crystal  symmetry  theory  remark  volume [Å³ per atom]  lab value
NiGd  Cmcm  r²SCAN  -  20.5  volume 20.66 Å³/atom (diffraction)
rutile FeF<sub>2</sub>  P4<sub>2</sub>/mnm  PBE+D3  D3 may have made this false  12.2  volume 12.16 Å³/atom (diffraction)
chalcopyrite AlAgSe<sub>2</sub>  I-42d  PBE+D3  -  24.2  volume 23.83 Å³/atom (diffraction)
PbO  P4/nmm  revPBE  it relaxed far from the starting structure  36.4  volume 19.83 Å³/atom (295 K, diffraction)
C15 Al<sub>2</sub>Yb  -  AM05  -  19.6  -
chalcopyrite GaAgTe<sub>2</sub>  -  r2SCAN0  -  30.4  volume 29.51 Å³/atom (diffraction)
jeppeite (K2Ti6O13)  C2/m  LAK  -  12.9  volume 12.73 Å³/atom (diffraction)
K2FeGe3Se8  P21  LDA  -  26.0  volume 28.22 Å³/atom (153 K, diffraction)
corundum-type Ta<sub>2</sub>Mg<sub>4</sub>O<sub>9</sub>  P-3c1  SCAN  -  10.6  volume 10.82 Å³/atom (diffraction)
SnGa<sub>4</sub>Ba<sub>4</sub>Se<sub>12</sub>  P-42<sub>1</sub>c  revPBE  -  31.5  volume 28.69 Å³/atom (153 K, diffraction)
cotunnite-type CaH<sub>2</sub>  -  optB86b-vdW  -  11.6  volume 12.25 Å³/atom (150 K, diffraction)
antifluorite Mg<sub>2</sub>Si  -  optB88-vdW  -  21.3  volume 21.22 Å³/atom (diffraction)
PdK<sub>2</sub>Se<sub>10</sub>  Pbam  MS2  -  30.1  -
Sb2O3  Fd-3m  PBEsol  -  16.9  volume 17.34 Å³/atom (diffraction)
Ca<sub>5</sub>B<sub>3</sub>O<sub>9</sub>F  Cm  AM05  -  12.6  volume 12.59 Å³/atom (diffraction)
CdI2-type GeI<sub>2</sub>  P-3m1  HSEsol  -  35.5  GeI2 (P-6m2): volume 32.94 Å³/atom (diffraction)
wurtzite-stannite Cu2CdGeS4  Pmn21  rev-vdW-DF2  -  20.0  volume 19.85 Å³/atom (diffraction)
CrPdO<sub>2</sub> delafossite  -  r2SCAN+U  -  11.2  -
CsCl-type AuEr  -  optB86b-vdW  -  22.0  volume 21.94 Å³/atom (diffraction)
orthorhombic Cr<sub>7</sub>C<sub>3</sub>  -  r2SCAN-L  -  9.3  volume 9.63 Å³/atom (diffraction)
FeOCl  Pmmn  rev-vdW-DF2  -  16.1  volume 16.47 Å³/atom (diffraction)
Sn<sub>7</sub>Ru<sub>3</sub>  Im-3m  HSEsol  -  19.9  volume 20.46 Å³/atom (293 K, diffraction)
Pb<sub>3</sub>BiP<sub>3</sub>O<sub>12</sub>  Cc  revPBE  -  16.2  -
magnesite (MgCO<sub>3</sub>)  -  BEEF-vdW  -  9.8  volume 9.30 Å³/atom (diffraction)